hexagonal titanium niobium nitride TiNb₂N₃ [P-6m2] by GGA-PBEsol (remark: doubtful) => electron-phonon resistivity at 300 K 33.1 μΩ cm
1T-lithium titanium disulfide by r2SCAN meta-GGA (remark: doubtful) => electron-phonon resistivity at 300 K 131.8 μΩ cm
hexagonal close-packed yttrium by r2SCAN meta-GGA => electron-phonon resistivity at 300 K 60.5 μΩ cm [measured: resistivity 57 μΩ cm (hcp, 293 K)]
fluorite-type lutetium dihydride [Fm-3m], +2.25% biaxial strain in the (001) plane, other dimensions held by GGA-PBEsol => electron-phonon resistivity at 300 K 13.0 μΩ cm [measured: unstrained LuH2 (cubic fluorite, Fm-3m): resistivity 9.3 μΩ cm (295 K, four-probe resistivity)]
hexagonal tantalum rhenium molybdenum phosphide TaReMoP₃ [P-6] by GGA-PBEsol => electron-phonon resistivity at 300 K 40.8 μΩ cm
tetragonal titanium zirconium nitride TiZr₂N₃ [I4/mmm], on the lattice of HfZr2N3 by GGA-PBEsol => electron-phonon resistivity at 300 K 52.3 μΩ cm
NiAs-type palladium monotelluride, -0.75% biaxial strain in the (0001) plane by GGA-PBEsol => electron-phonon resistivity at 300 K 22.1 μΩ cm [measured: unstrained PdTe (NiAs-type hexagonal, P63/mmc): resistivity 61.7 μΩ cm (single crystal, 300 K, four-probe resistivity)]
orthorhombic Ba-Sn compound BaSn [Cmcm] by GGA-PBEsol (remark: doubtful) => electron-phonon resistivity at 300 K 66.8 μΩ cm
rock-salt TiN [Fm-3m] by GGA-PBEsol => electron-phonon resistivity at 300 K 14.2 μΩ cm [measured: resistivity 25 μΩ cm (bulk)]
bcc elemental tantalum by GGA-PBEsol (remark: doubtful) => electron-phonon resistivity at 300 K 12.5 μΩ cm [measured: resistivity 13.5 μΩ cm (body-centered cubic, 293 K)]
RuMo [R-3m] by GGA-PBEsol => electron-phonon resistivity at 300 K 15.1 μΩ cm
C54 titanium disilicide, +1.5% uniaxial strain along [010] by GGA-PBEsol => electron-phonon resistivity at 300 K 11.6 μΩ cm [measured: unstrained TiSi2 (Fddd): resistivity 15 μΩ cm (bulk)]
Os [P63/mmc], +1.5% shear strain between [0001] and [1-100] by GGA-PBEsol => electron-phonon resistivity at 300 K 7.0 μΩ cm [measured: unstrained Os (P63/mmc): resistivity 9.52 μΩ cm (293 K, soft)]
D022 TiAl3 [I4/mmm], +1.6% uniaxial strain along [001] by GGA-PBEsol => electron-phonon resistivity at 300 K 9.7 μΩ cm [measured: TiAl3 (I4/mmm): resistivity 20 μΩ cm (film, approximate value)]
tetragonal Nb-Re compound NbRe₂ [I4/mmm] by r2SCAN meta-GGA => electron-phonon resistivity at 300 K 14.8 μΩ cm
PtAgCu2 [I-4m2] by GGA-PBEsol => electron-phonon resistivity at 300 K 3.4 μΩ cm
hexagonal niobium vanadium nitride NbVN₂ [P-6m2] by GGA-PBEsol => electron-phonon resistivity at 300 K 19.6 μΩ cm
gamma-TiAl [P4/mmm], at 4 GPa by GGA-PBEsol => electron-phonon resistivity at 300 K 18.4 μΩ cm [measured: TiAl (phase not stated) at ambient pressure: resistivity 48.5 μΩ cm (fused sample)]
trigonal ordered Ta₀.₅Nb₀.₅C [P-3m1] by GGA-PBEsol => electron-phonon resistivity at 300 K 31.3 μΩ cm
trigonal Ru-Ag-Rh compound RuAgRh₂ [P3m1], on the lattice of RuAgCu2 by GGA-PBEsol => electron-phonon resistivity at 300 K 13.3 μΩ cm
TiAu [P4/nmm], on the lattice of TiCu by GGA-PBEsol => electron-phonon resistivity at 300 K 9.4 μΩ cm
rhombohedral zirconium vanadium tungsten carbide ZrVWC₂ [R3m] by GGA-PBEsol => electron-phonon resistivity at 300 K 21.2 μΩ cm
CrB-type nickel monoboride, +1% biaxial strain in the (001) plane by GGA-PBEsol => electron-phonon resistivity at 300 K 10.4 μΩ cm [measured: unstrained NiB (Cmcm): resistivity 50 μΩ cm (295 K)]
TiTa3Al2C2 [P3m1], on the lattice of TiW3Al2C2 by GGA-PBEsol => electron-phonon resistivity at 300 K 16.5 μΩ cm